Simulation summary

* BaSi2 (space group No. 62): HSE06@PBE calculated minimum direct energy gap 1.211 eV [measured: BaSi2 (Pnma): smallest direct gap = 1.39 eV (film, 500 nm, 295 K, direct absorption edge from photocurrent spectrum)]
* Ge3Si (space group No. 156), -1.5% biaxial strain in the (0001) plane: DFT-PBEsol elastic strain energy 6.014 meV/atom, ⟨σ_∥⟩ (tension positive) -2.964 GPa
* SnC3Si (space group No. 160), at 8 GPa: DFT (LDA) volume change -3.857 %
* Ir4Cd (space group No. 166), -0.75% biaxial strain in the (0001) plane: DFT-PBEsol N(E) within ~0.2 eV of E_F 0.894 states/eV per atom, elastic strain energy 3.506 meV/atom, ⟨σ_∥⟩ (tension positive) -5.061 GPa
* C15 NaPt2: DFT-PBE enthalpy of formation -0.36 eV/atom
* TiReS2Se2 (space group No. 187): DFT (r2SCAN) N(E) within ~0.2 eV of E_F 0.507 states/eV per atom, spin polarisation of the electronic states near the Fermi level 81.56 %, largest local spin magnetic moment μ_spin 0.656 μ_B
* HfZr3O8 (space group Cmmm), at 2 GPa: DFT-PBEsol a-axis lattice constant 7.131 Å, b 10.09 Å, cell parameter along the c axis 3.566 Å, calculated density 7.513 g/cm³, average nearest-neighbour interatomic distance 2.176 Å, min. Zr–1NN distance 2.182 Å
* Ni2In3 (space group No. 164), +0.5% biaxial strain in the (11-20) plane: DFT-PBEsol a-axis lattice constant 4.355 Å, cell parameter along the c axis 5.304 Å, calculated density 8.846 g/cm³, average nearest-neighbour interatomic distance 2.619 Å, min. In–1NN distance 2.615 Å, longest In–neighbour distance in the first coordination sphere 3.147 Å [measured: unstrained Ni2In3 (P-3m1): a = 4.39 Å (experimental value quoted from a crystallographic compilation)]
* HfZrO4 (space group No. 166): DFT-PBE (remark: doubtful: it includes the strain energy of another functional's geometry) enthalpy of formation -3.45 eV/atom
* ZrGe2SiO8 (space group No. 44): rigid-ion Morse (force field) total energy with respect to the Cmm2-ordered phase 2.997 meV/atom
* InScN2 (space group No. 123): r²SCAN+rVV10 volume 12.0 Å³/atom
* GeSiCSn (space group P3m1), +2.4% uniaxial strain along [0001]: DFT (r2SCAN) N(E) within ~0.2 eV of E_F 0.051 states/eV per atom
* alpha-VSO5 (space group No. 85), spins ferromagnetic: r²SCAN+rVV10 calculated VBM–CBM gap 1.30 eV
* AuAgSn3 (space group No. 5): WC enthalpy of formation -0.01 eV/atom
* InGa3SeS3 (space group P3m1), +1.6% biaxial strain in the (0001) plane: GW (G0W0@PBE) calculated minimum direct energy gap 1.623 eV
* Zr2HfO6 (space group No. 139), at 3 GPa: DFT-PBEsol calculated VBM–CBM gap 3.45 eV
* InGa2BN4 (space group No. 156): DFT (r2SCAN) a-axis lattice constant 3.137 Å, cell parameter along the c axis 10.36 Å, calculated density 6.039 g/cm³, average nearest-neighbour interatomic distance 1.822 Å, min. In–1NN distance 2.056 Å, longest In–neighbour distance in the first coordination sphere 2.130 Å
* WMoTe4 (space group No. 187), +3% biaxial strain in the (0001) plane: GW (G0W0@PBE) calculated VBM–CBM gap 0.77 eV
* CdZn3S4 (space group No. 6): DFT-PBEsol mean bond length between the S site and its 4 nearest neighbours 2.373 Å
* In5PAs4 (space group No. 8), -1.5% biaxial strain in the (001) plane: PET-OMat-S (machine-learned potential) elastic strain energy 3.592 meV/atom, ⟨σ_∥⟩ (tension positive) -1.335 GPa
* Ga4AlAs5 (space group No. 44), -2.25% uniaxial strain along [100]: GFN1-xTB (tight binding) volume 23.3 Å³/atom
* rutile-type SiO2: DFT-PBEsol lowest zone-centre optic mode frequency (negative when imaginary) 216.3 1/cm, direction-averaged optical dielectric constant 3.486 [measured: SiO2 (α-quartz, P3121): electronic permittivity = 2.4]
* CuGaCl4 (space group No. 10): PBE+D3(BJ) lowest zone-centre optic mode frequency (negative when imaginary) -34.79 1/cm
* Mg2SbBr (space group No. 160): PBE+D3(BJ) volume 31.5 Å³/atom